DFT results

| Compound | Symmetry | Case | Functional | Volume [Å³/atom] | experiment |
|---|---|---|---|---|---|
| Au₂Cs₂Se₄Th | C2/m, no. 12 | - | DFT-PBEsol | 31.8 | - |
| Nb8MoW | P-1 | - | HSE12s | 17.3 | - |
| NiPRu | F4̄3m, no. 216 | - | DFT-r2SCAN | 12.7 | - |
| Ni₂RuW | P4/mmm, no. 123 | - | DFT-r2SCAN | 12.5 | - |
| YZrP2 | P4/mmm | - | DFT-r2SCAN | 20.4 | - |
| CuTiV₂ | F4̄3m, no. 216 | - | vdW-DF-cx | 13.4 | - |
| ordered Ba₀.₅Sr₀.₅HfO₃ | R3, no. 146 | at 10 GPa | CHGNet 0.3.0 (machine-learned potential) | 14.4 | - |
| GaO | Immm, no. 71 | at 4 GPa | DFT-r2SCAN | 13.0 | - |
| AgBa₂P | R3m, no. 160 | - | PET-MAD-S 1.6+D3(BJ) (machine-learned potential) | 37.3 | - |
| BiCsLi₄RbSb | Pmm2, no. 25 | at 4 GPa | PET-OMat-S (machine-learned potential) | 26.7 | - |
| Ir₃V | Pmmn, no. 59 | - | DFT-r2SCAN | 13.8 | Ir3V (Pm-3m): volume = 13.85 Å³/atom (diffraction) |
| Ag₂AuSn₂ | P3m1, no. 156 | at 3 GPa | DFT-HSE06 | 21.4 | - |